{"compound": "orthorhombic AlBNP", "space_group": "No. 26", "method": "PBEsol", "crystallographic density D_x [g/cm^3]": 2.976, "mean nearest-neighbour distance [Å]": 1.775, "unit-cell parameter a [Å]": 3.227, "cell length b [Å]": 5.726, "unit cell dimension c [Å]": 4.999, "mean interatomic distance between nitrogen and its 2 nearest neighbouring atoms [Å]": 1.605}
{"compound": "In4Ga2As2PSb3", "space_group": "C2", "method": "PBEsol", "crystallographic density D_x [g/cm^3]": 5.531, "mean nearest-neighbour distance [Å]": 2.542, "unit-cell parameter a [Å]": 18.27, "cell length b [Å]": 6.150, "unit cell dimension c [Å]": 6.120, "interaxial angle β in the conventional cell [°]": 90.52}
{"compound": "tetragonal ordered Zr₀.₇₅Ti₀.₂₅O₂", "space_group": "No. 121", "method": "PBEsol", "crystallographic density D_x [g/cm^3]": 5.699, "mean nearest-neighbour distance [Å]": 1.979, "unit-cell parameter a [Å]": 5.022, "unit cell dimension c [Å]": 10.39, "mean interatomic distance between zirconium and its 4 nearest neighbouring atoms [Å]": 2.097, "mean interatomic distance between titanium and its 4 nearest neighbouring atoms [Å]": 1.852}
{"compound": "orthorhombic BaO₆SrTiZr", "space_group": "No. 47", "method": "PBEsol", "crystallographic density D_x [g/cm^3]": 5.738, "mean nearest-neighbour distance [Å]": 2.161, "unit-cell parameter a [Å]": 4.074, "cell length b [Å]": 5.713, "unit cell dimension c [Å]": 5.719, "mean interatomic distance between barium and its 12 nearest neighbouring atoms [Å]": 2.879}
{"compound": "low-temperature lithium arsenate", "method": "PBE", "crystallographic density D_x [g/cm^3]": 3.058, "mean nearest-neighbour distance [Å]": 1.817, "unit-cell parameter a [Å]": 6.335, "cell length b [Å]": 5.446, "unit cell dimension c [Å]": 5.029, "mean interatomic distance between arsenic and its 4 nearest neighbouring atoms [Å]": 1.727, "observed": "density = 3.07 g/cm³ (orthorhombic, 288 K), a = 6.276 Å (powder X-ray diffraction, on the paper's own axes)"}
{"compound": "orthorhombic Al₈As₃Bi₂Sb₃", "space_group": "No. 42", "method": "PBE", "crystallographic density D_x [g/cm^3]": 4.499, "mean nearest-neighbour distance [Å]": 2.584, "unit-cell parameter a [Å]": 8.608, "cell length b [Å]": 8.609, "unit cell dimension c [Å]": 24.38, "mean interatomic distance between antimony and its 4 nearest neighbouring atoms [Å]": 2.682}
{"compound": "cubic Nb₆PbSi", "space_group": "No. 200", "method": "PBEsol", "crystallographic density D_x [g/cm^3]": 9.430, "mean nearest-neighbour distance [Å]": 2.587, "unit-cell parameter a [Å]": 5.187, "mean interatomic distance between silicon and its 12 nearest neighbouring atoms [Å]": 2.875, "mean interatomic distance between lead and its 12 nearest neighbouring atoms [Å]": 2.925}
{"compound": "orthorhombic AlInO₄Zn", "space_group": "No. 74", "method": "r2SCAN", "crystallographic density D_x [g/cm^3]": 5.816, "mean nearest-neighbour distance [Å]": 1.970, "unit-cell parameter a [Å]": 5.903, "cell length b [Å]": 6.120, "unit cell dimension c [Å]": 8.571, "mean interatomic distance between indium and its 6 nearest neighbouring atoms [Å]": 2.137}
{"compound": "cubic AlZr₃", "space_group": "No. 221", "method": "PBEsol", "crystallographic density D_x [g/cm^3]": 6.145, "mean nearest-neighbour distance [Å]": 3.063, "unit-cell parameter a [Å]": 4.331, "mean interatomic distance between zirconium and its 12 nearest neighbouring atoms [Å]": 3.063, "mean interatomic distance between aluminum and its 12 nearest neighbouring atoms [Å]": 3.063, "observed": "density = 5.971 g/cm³ (X-ray density), a = 4.381 Å (L1_2)"}
{"compound": "monoclinic BrCl₂Cs₂I₃Sn", "space_group": "No. 8", "method": "PBE", "crystallographic density D_x [g/cm^3]": 3.903, "mean nearest-neighbour distance [Å]": 2.985, "unit-cell parameter a [Å]": 11.62, "cell length b [Å]": 11.46, "unit cell dimension c [Å]": 8.216, "interaxial angle β in the conventional cell [°]": 134.6}
{"compound": "Th2SiGeO8", "space_group": "I-4m2", "method": "r2SCAN", "crystallographic density D_x [g/cm^3]": 6.875, "mean nearest-neighbour distance [Å]": 1.809, "unit-cell parameter a [Å]": 7.210, "unit cell dimension c [Å]": 6.437, "mean interatomic distance between germanium and its 4 nearest neighbouring atoms [Å]": 1.749, "mean interatomic distance between silicon and its 4 nearest neighbouring atoms [Å]": 1.644}
{"compound": "D024 HfPd₃", "space_group": "No. 194", "method": "r2SCAN", "crystallographic density D_x [g/cm^3]": 13.10, "mean nearest-neighbour distance [Å]": 2.795, "unit-cell parameter a [Å]": 5.622, "unit cell dimension c [Å]": 9.220, "mean interatomic distance between hafnium and its 12 nearest neighbouring atoms [Å]": 2.819, "observed": "a = 5.595, c = 9.192 Å (DO24)"}
{"compound": "Rb2In2Br3F3", "space_group": "R3m", "method": "LDA", "crystallographic density D_x [g/cm^3]": 4.654, "mean nearest-neighbour distance [Å]": 2.495, "unit-cell parameter a [Å]": 7.188, "unit cell dimension c [Å]": 16.68, "mean interatomic distance between rubidium and its 3 nearest neighbouring atoms [Å]": 3.107}
{"compound": "cubic ordered K₂Se₀.₇₅S₀.₂₅", "space_group": "No. 221", "method": "PBE", "crystallographic density D_x [g/cm^3]": 2.132, "mean nearest-neighbour distance [Å]": 3.296, "unit-cell parameter a [Å]": 7.681, "mean interatomic distance between selenium and its 8 nearest neighbouring atoms [Å]": 3.341, "mean interatomic distance between sulfur and its 8 nearest neighbouring atoms [Å]": 3.281}
{"compound": "rhombohedral CdGeO₆SiZn", "space_group": "No. 146", "method": "PBEsol", "crystallographic density D_x [g/cm^3]": 6.573, "mean nearest-neighbour distance [Å]": 1.877, "unit-cell parameter a [Å]": 5.061, "unit cell dimension c [Å]": 12.80, "mean interatomic distance between zinc and its 3 nearest neighbouring atoms [Å]": 2.018, "mean interatomic distance between cadmium and its 3 nearest neighbouring atoms [Å]": 2.140}
{"compound": "K2Ag2SiGeO6", "space_group": "C2", "method": "PBEsol", "crystallographic density D_x [g/cm^3]": 4.620, "mean nearest-neighbour distance [Å]": 1.932, "unit-cell parameter a [Å]": 6.151, "cell length b [Å]": 11.13, "unit cell dimension c [Å]": 5.187, "interaxial angle β in the conventional cell [°]": 96.65}